Simulation summary

Formula	Symmetry	System	Functional	Remark	Highest phonon wavenumber at q = 0 (without LO–TO splitting) [cm-1]	observed
ordered Ta0.2Nb0.8N	P-6m2	-	PET-OMat-S (machine-learned potential)	without LO-TO splitting	648	-
MoSeTe	P-6m2	ε_biax = -2% in the (0001) plane	rev-vdW-DF2	without LO-TO splitting	337	-
SiO2 (silicon dioxide)	P6_422	ε_biax = +1.5% in the (0001) plane	rigid-ion Morse (force field)	without LO-TO splitting	1058	unstrained SiO2 (P42/mnm): highest zone-centre phonon 966.2 cm⁻¹ (Raman)
cubic perovskite LAO	-	-	PBEsol	without LO-TO splitting	683	-
ordered Sc0.5In0.5N	P4/mmm	uniaxial strain ∥ [001]: +1.5%, transverse dimensions constant	PBEsol	without LO-TO splitting	479	-
barium lead niobium oxide (BaPbNb2O6)	Fm-3m	-	MACE-MPA-0 (machine-learned potential)	without LO-TO splitting	588	-
AlB2-type hafnium diboride	P6/mmm	-	PBEsol	without LO-TO splitting	820	-
ordered Ga0.75In0.25Sb	R3m	-	MACE-MPA-0 (machine-learned potential)	without LO-TO splitting	196	-
Ni-In compound NiIn2	P-3m1	-	r2SCAN	without LO-TO splitting	205	-
AgAsS2	R-3m	-	revPBE+D3	without LO-TO splitting	267	-
lanthanum scandium aluminum oxide (LaScAl2O6)	R32	-	SevenNet-l3i5 (machine-learned potential)	without LO-TO splitting	730	-
ordered Si0.5Ge0.5	P-6m2	ε_biax = -1% in the (10-10) plane	MACE-MPA-0 (machine-learned potential)	without LO-TO splitting	407	Si0.5Ge0.5 (diamond-type random alloy, Fd-3m): highest zone-centre phonon 490 cm⁻¹ (film, 300 K, Raman scattering)
molybdenum chromium sulfide (MoCrS4)	P-6m2	ε_biax = +1.2% in the (0001) plane	PBE+D3(BJ)	without LO-TO splitting	493	-
hexagonal potassium bismuthide	P6_3/mmc	cell parameters taken from K3Sb	revPBE	without LO-TO splitting	133	-
wurtzite ZnS	P63mc	-	PBEsol	without LO-TO splitting	337	ZnS (F-43m): highest zone-centre phonon 277 cm⁻¹ (Raman scattering at room temperature)
ordered Ge0.75Si0.25	P3m1	-	PBE+D3(BJ)	without LO-TO splitting	397	-